Calculated properties

MoPd7 (I4/mmm, #139), (100) in-plane biaxial strain of -2.25% | DFT-HSE06 | volume per atom: 14.6 Å3/atom
Ni2Si2Zr (I4/mmm, #139) | MACE-MPA-0 (machine-learned potential) | volume per atom: 13.8 Å3/atom [observed: volume = 13.61 Å³/atom (diffraction)]
B19 MoRh (Pmma, #51), -1.2% uniaxial deformation along [100] | DFT-r2SCAN | average DOS within approximately ±0.2 eV of the Fermi level: 0.787 states/eV per atom | average electron speed at the Fermi level: 5.112 10⁵ m/s | elastic strain energy: 3.015 meV atom⁻¹ | uniaxial stress (tension positive): -5.481 GPa
AgAl4CoPt2 (Pmmm, #47) | MACE-MPA-0 (machine-learned potential) | volume per atom: 14.2 Å3/atom
Cd2CrAl3O8 (R-3m) | PBEsol0 | calculated band gap Eg: 4.69 eV
F3H6NiO3 (R3m, #160) | DFT-r2SCAN | calculated band gap Eg: 0.00 eV
Al2Ga2N3P (R3m, #160) | LAK | average DOS within approximately ±0.2 eV of the Fermi level: 0.055 states/eV per atom
BrCl4InK4 (Cm, #8), (001) in-plane biaxial strain of +1.2% | SOGGA (remark: doubtful) | CBM effective mass: 0.65 m_e
Cs2AuAs (Cmcm), on the lattice of Cs2AuSb | DFT-PBEsol | CBM effective mass: 0.28 m_e
AlCuHg2Se4 (Cm, #8), +1% uniaxial deformation along [001] | DFT-PBEsol | volume per atom: 25.0 Å3/atom
CrB (P63/mmc) | DFT-r2SCAN | calculated band gap Eg: 0.00 eV [observed: CrB (orthorhombic, Bf type, Cmcm): band gap = 0 eV (metallic, no gap)]
Rh3Ti2 (Immm, #71) | vdW-DF | average DOS within approximately ±0.2 eV of the Fermi level: 0.702 states/eV per atom
oxygen (P42/mnm, #136) | rev-vdW-DF2 | lowest photon energy hν with α ≥ 10 μm⁻¹: 5.887 eV | optical reflectance for 589 nm light: 3.196 % | n at 589 nm: 1.435 | extinction coefficient κ (λ = 589 nm): 0.000 | n at 193 nm: 2.217 | extinction coefficient κ (λ = 193 nm): 0.798 [observed: O2 (solid): refractive index = 1.25 (4 K)]
BaSrTi2Sn4O12 (I4mm), +1% biaxial strain in the (001) plane | GW (G₀W₀@HSE06) | calculated band gap Eg: 3.20 eV
CoNiRuSi6 (Imm2, #44), external pressure of 6 GPa | DFT-r2SCAN | volume per atom: 13.0 Å3/atom
Al6Co3PtRu2 (P4/mmm, #123) | PET-OMat-S (machine-learned potential) (remark: without LO-TO splitting) | highest Γ-point phonon frequency: 377 cm-1
FeNb3 (P4/mmm, #123) | AM05+SOC | average DOS within approximately ±0.2 eV of the Fermi level: 0.809 states/eV per atom | largest single-site spin moment (m_max): 0.793 Bohr magnetons | largest magnitude of the atomic orbital moment μL: 0.032 Bohr magnetons
Hf4RhRu (P4/mmm, #123) | DFT-r2SCAN | average DOS within approximately ±0.2 eV of the Fermi level: 0.691 states/eV per atom
AsBi2Se2 (C2/m, #12), external pressure of 8 GPa | LC-ωPBE (remark: doubtful) | calculated lowest direct bandgap: 3.850 eV
AsGaIn2P2 (Immm, #71), external pressure of 15 GPa | DFT-r2SCAN | average DOS within approximately ±0.2 eV of the Fermi level: 0.426 states/eV per atom
Ag2Au2Pt (Cm, #8) | DFT-PBEsol | E_form: -0.01 eV atom⁻¹
FePt4Zn (P4/mmm, #123), (001) in-plane biaxial strain of -3% | DFT-PBEsol | volume per atom: 13.8 Å3/atom
Hf2PtGe (P21/m), on the lattice of Hf2CoGe | DFT-HSE06 | average DOS within approximately ±0.2 eV of the Fermi level: 0.445 states/eV per atom
GaMnRhRu (R3m, #160), external pressure of 3 GPa | DFT-HSE06 | magnetic moment per atom: 0.00 μB/atom